Computed values

## Zr₂TiSe₃Te₃ (Cm, #8)
rVV10 results
mean atomic volume: 28 Å^3/atom

## NiFe, (110) film, about 10 Å thick ({110} on the underlying cubic axes), with Mo for the outermost Fe
vdW-DF-cx results
density of states within about 0.2 eV of the Fermi energy: 1.396 states/eV per atom
electron spin polarization in an energy window around EF: -29.56 %
maximum site-projected spin moment: 2.466 μ_B

## (101) diiron silicide surface (P4/mmm, #123), 10.5 Å thin film
DFT (PBEsol) results
work function: 4.5 eV

## (001) Pt₃Ge₂Si₂ surface (C2/m, #12), 14.9 Å thin film
HSE06 hybrid DFT results
remark: doubtful: it includes the strain energy of another functional's geometry
surface energy: 1.3 J m⁻²

## In₄N₂PAs (P4̄2m, #111), silicon-on-phosphorus substitution (SiP), 1 out of 4
DFT-LDA results
remark: doubtful
total spin moment per cell: 0.180 μ_B
maximum site-projected spin moment: 0.042 μ_B

## NaScBi2O6 (R3)
SevenNet-0 (machine-learned potential) results
ΔEf: -1.8 eV per atom

## Y₂CuNi₃Ge₄ (P4̄m2, #115), arsenic-on-germanium substitution (AsGe) (site 2 of 3), 1 out of 12
DFT (PBEsol) results
substitution energy E_sub: 0.0 eV

## (112̄0) ordered AlAs₀.₂₅Sb₀.₇₅ surface (P3m1, #156), 6.4 Å thin film
DFT-LDA results
ionization potential (IP): 5.2 eV

## (101) U₂O₂Te surface (I4/mmm, #139), 11.1 Å thin film
PBEsol+SOC results
remark: doubtful
work function: 2.4 eV

## (110) Ni₃InAl₂ surface (P4/mmm, #123), 6.2 Å thin film
DFT (PBEsol) results
work function: 4.7 eV

## HfPdZn₄ (P4/mmm, #123)
HSE06 hybrid DFT results
remark: doubtful: it includes the strain energy of another functional's geometry
ΔEf: -0.3 eV per atom

## Ba₃Ga₅ (P6₃/mmc, #194), lanthanum-on-barium substitution (LaBa) (18-fold site), 1 out of 12
DFT (PBEsol) results
density of states within about 0.4 eV of the Fermi energy: 0.470 states/eV per atom

## (001) YbPtGe surface (Pnma, #62), 7.4 Å thin film
TM results
remark: doubtful: it includes the strain energy of another functional's geometry
surface energy: 1.6 J m⁻²

## SrZn₅ (P6/mmm, #191), palladium-on-zinc substitution (PdZn) (6-fold site), 1 out of 30
WC results
density of states within about 0.4 eV of the Fermi energy: 0.397 states/eV per atom

## Ta₂PtAl₃ (R3̄m, #166), neutral platinum vacancy defect (VPt), relative to the pure elements, supercell of 24 atoms
HSE06 hybrid DFT results
remark: doubtful: it includes the strain energy of another functional's geometry
ΔEf: 3.5 eV

## CaMgSbI (R3̄m, #166), isolated sheet, 1-layer-thick film
r²SCAN+D3(BJ)-ATM+SOC results
energy of cleavage: 0.2 J m⁻²

## (112̄0) CaLa₂P surface (R3̄m, #166), 4.0 Å thin film
DFT (PBEsol) results
density of states within about 0.2 eV of the Fermi energy: 1.665 states/eV per atom

## (112̄0) RhTeS₂ surface (R3̄m, #166), 5.3 Å thin film
r2SCAN meta-GGA results
work function: 5.1 eV

## strontium yttrium oxide (Cmcm, #63), calcium-on-strontium substitution (CaSr), 1 out of 4
r²SCAN+D3(BJ) results
computed largest Eg near the Fermi energy: 3.682 eV
computed occupied-unoccupied gap: 3.682 eV
experimental value: undoped SrY2O4 (Pnma): band gap = 6.1 eV (vacuum-ultraviolet reflectance)

## Fr8Pd4SbAs3 (Imm2)
DFT (PBEsol) results
density of states within about 0.4 eV of the Fermi energy: 0.598 states/eV per atom
mixing energy relative to Fr₂PdAs and Fr₂PdSb in the Amm2 structure: -6.343 meV/atom

## TaV₅W₄ (P4/mmm, #123)
PET-MAD-S 1.6 (machine-learned potential) results
lowest q = 0 optical phonon frequency ν_opt (minus sign if imaginary): 48.51 1/cm

## Co₆AlGe (P4/mmm, #123), neutral cobalt vacancy defect (VCo) (site 2 of 3), periodic cell with 32 atoms
DFT (PBEsol) results
density of states within about 0.4 eV of the Fermi energy: 1.156 states/eV per atom
electron spin polarization in an energy window around EF: -57.40 %
maximum site-projected spin moment: 1.678 μ_B

## Y₂Cu₂O₅ (C2/m, #12)
r2SCAN meta-GGA results
mean atomic volume: 12 Å^3/atom
experimental value: Y2Cu2O5 (Pna21): volume = 13.05 Å³/atom (diffraction)

## Fe4Pt2Pd5Ni5 (Cm), Li substituting for Ni (site 3 of 3), 20% Li
DFT (PBEsol) results
length of lattice vector a: 10.50 Å
lattice constant b: 7.441 Å
c: 5.248 Å
mean dopant–neighbour distance over the 12 closest atoms: 2.608 Å
change in cell volume per atom: 0.624 %